First-principles data

Ti4Sr2PbBaO12 (P4/mmm) / MACE-MPA-0+D3(BJ) (machine-learned potential) / elastic tensor component C44 107.3 GPa / maximum phonon frequency at Γ (simulation cell) 798.7 cm⁻¹ / ν (Hill average) 0.256 / polycrystalline longitudinal sound velocity 7.244 km/s / shear sound speed (polycrystalline) 4.149 km/s / Debye characteristic temperature from elastic data 594.4 K
Co2FeAl (P4/mmm) / MACE-MPA-0 (machine-learned potential) / elastic tensor component C44 133.9 GPa
Al6Ag (R-3) / EAM (force field) / elastic tensor component C44 24.45 GPa
AgAu4 (R-3m) / MACE-MPA-0 (machine-learned potential) / elastic tensor component C44 18.63 GPa
Zr3Ge3N8 (R-3m) / PET-MAD-S 1.6 (machine-learned potential) / elastic tensor component C44 73.69 GPa
InAuTe2 (R3m) / PET-OMAD-S (machine-learned potential) / elastic tensor component C44 9.22 GPa / ν (Hill average) 0.383 / polycrystalline longitudinal sound velocity 2.947 km/s / shear sound speed (polycrystalline) 1.284 km/s / Debye characteristic temperature from elastic data 134.8 K
Nb6TaN7 (P-6m2) / SevenNet-l3i5 (machine-learned potential) / elastic tensor component C44 172.4 GPa / ν (Hill average) 0.270
TiSiC2 (P3m1) / PET-OMat-S (machine-learned potential) / elastic tensor component C44 47.95 GPa
Ni2Fe3Mn (P4/mmm) / PET-OMat-S (machine-learned potential) / elastic tensor component C44 131.5 GPa / ν (Hill average) 0.246
WGeSi (I4mm) / MACE-MPA-0 (machine-learned potential) / elastic tensor component C44 140.4 GPa
PtMnSb (P4_2/mmc) / SevenNet-l3i5 (machine-learned potential) / elastic tensor component C44 39.73 GPa / ν (Hill average) 0.397
NbSiC2 (P3m1) / SevenNet-l3i5 (machine-learned potential) / elastic tensor component C44 39.69 GPa / ν (Hill average) 0.362 / polycrystalline longitudinal sound velocity 7.459 km/s / shear sound speed (polycrystalline) 3.471 km/s / Debye characteristic temperature from elastic data 502.9 K
CdI2-type magnesium iodide / PET-OMAD-S+D3(BJ) (machine-learned potential) / elastic tensor component C44 8.82 GPa / ν (Hill average) 0.258
ZrHfSiGeO8 (I-4m2) / MACE-MPA-0 (machine-learned potential) / elastic tensor component C44 85.43 GPa / maximum phonon frequency at Γ (simulation cell) 931.9 cm⁻¹ / E_mix (ref. HfZrSi2O8 and HfZrGe2O8, both I-4m2) 4.673 meV/atom / ν (Hill average) 0.312 / polycrystalline longitudinal sound velocity 7.293 km/s / shear sound speed (polycrystalline) 3.812 km/s
Fe3Co2Ni (P4/mmm) / PET-OMat-S (machine-learned potential) / elastic tensor component C44 105.5 GPa / ν (Hill average) 0.397
sodium niobate (NaNbO3) (R3c) / PBEsol / elastic tensor component C44 42.59 GPa / ν (Hill average) 0.300 / polycrystalline longitudinal sound velocity 6.446 km/s / shear sound speed (polycrystalline) 3.446 km/s / Debye characteristic temperature from elastic data 501.8 K
Ga2TeSe (P-6m2) / MACE-MPA-0+D3(BJ) (machine-learned potential) / elastic tensor component C44 13.98 GPa / ν (Hill average) 0.242
Mg4AsCl5 (P-62m) / LDA / elastic tensor component C44 12.47 GPa / ν (Hill average) 0.395
ZnSe (P4/nmm) / LDA / elastic tensor component C44 17.63 GPa
In3ScO6 (R3) / MACE-MPA-0 (machine-learned potential) / elastic tensor component C44 63.55 GPa / ν (Hill average) 0.318 / polycrystalline longitudinal sound velocity 6.239 km/s / shear sound speed (polycrystalline) 3.224 km/s / Debye characteristic temperature from elastic data 457.9 K
AgGdS2 (R3m) / MACE-MPA-0 (machine-learned potential) / elastic tensor component C44 6.33 GPa / ν (Hill average) 0.393 / polycrystalline longitudinal sound velocity 3.080 km/s / shear sound speed (polycrystalline) 1.294 km/s / Debye characteristic temperature from elastic data 146.0 K
Al2PAs (R3m) / PET-OMat-S (machine-learned potential) / elastic tensor component C44 37.81 GPa / ν (Hill average) 0.257 / Vickers hardness (empirical model) 6.449 GPa / polycrystalline longitudinal sound velocity 6.605 km/s / shear sound speed (polycrystalline) 3.777 km/s / Debye characteristic temperature from elastic data 444.8 K
yttria (Y2O3) (R-3c) / r²SCAN / elastic tensor component C44 68.28 GPa / ν (Hill average) 0.304 / polycrystalline longitudinal sound velocity 6.786 km/s / shear sound speed (polycrystalline) 3.602 km/s / Debye characteristic temperature from elastic data 490.7 K; vs experiment: Y2O3 (Ia-3): Poisson's ratio 0.299 (polycrystal, 99.7% dense, ultrasonic), transverse speed of sound 3.712 km/s (polycrystal, 99.7% dense, ultrasonic); Y2O3 (cubic, Ia-3): longitudinal speed of sound 6.66 km/s (polycrystal, 298 K, resonance), Debye temperature 465 K (single crystal)
Sn2CGe (R3m) / PET-OMat-S (machine-learned potential) / elastic tensor component C44 30.76 GPa
Al2CS (R-3m) / PET-OMAD-S (machine-learned potential) / elastic tensor component C44 83.61 GPa / ν (Hill average) 0.189 / polycrystalline longitudinal sound velocity 9.598 km/s / shear sound speed (polycrystalline) 5.946 km/s / Debye characteristic temperature from elastic data 852.4 K
VTl2CS (P-6m2) / PET-OMat-S (machine-learned potential) / elastic tensor component C44 15.61 GPa / ν (Hill average) 0.321 / polycrystalline longitudinal sound velocity 3.406 km/s / shear sound speed (polycrystalline) 1.749 km/s / Debye characteristic temperature from elastic data 213.4 K
PdCuAgCo (P3m1) / MACE-MPA-0 (machine-learned potential) / elastic tensor component C44 27.92 GPa / maximum phonon frequency at Γ (simulation cell) 268.0 cm⁻¹ / ν (Hill average) 0.355 / polycrystalline longitudinal sound velocity 4.115 km/s / shear sound speed (polycrystalline) 1.952 km/s / Debye characteristic temperature from elastic data 260.0 K
silver gallium oxide (AgGaO2) (I-42d) / MACE-MPA-0 (machine-learned potential) / elastic tensor component C44 13.41 GPa / ν (Hill average) 0.431
NaLiTa2O6 (R3) / SevenNet-0 (machine-learned potential) / elastic tensor component C44 17.27 GPa / maximum phonon frequency at Γ (simulation cell) 761.1 cm⁻¹ / ν (Hill average) 0.304 / polycrystalline longitudinal sound velocity 4.136 km/s / shear sound speed (polycrystalline) 2.193 km/s / Debye characteristic temperature from elastic data 315.0 K
SrPd2PAs (P4mm) / PET-OMat-S (machine-learned potential) / elastic tensor component C44 24.02 GPa
Cd6S5Te (P3m1) / PBEsol (remark: doubtful) / elastic tensor component C44 13.46 GPa / ν (Hill average) 0.396
Ni2Fe (I4/mmm) / EAM (force field) / elastic tensor component C44 241.5 GPa / ν (Hill average) 0.284 / polycrystalline longitudinal sound velocity 7.125 km/s / shear sound speed (polycrystalline) 3.913 km/s / Debye characteristic temperature from elastic data 593.4 K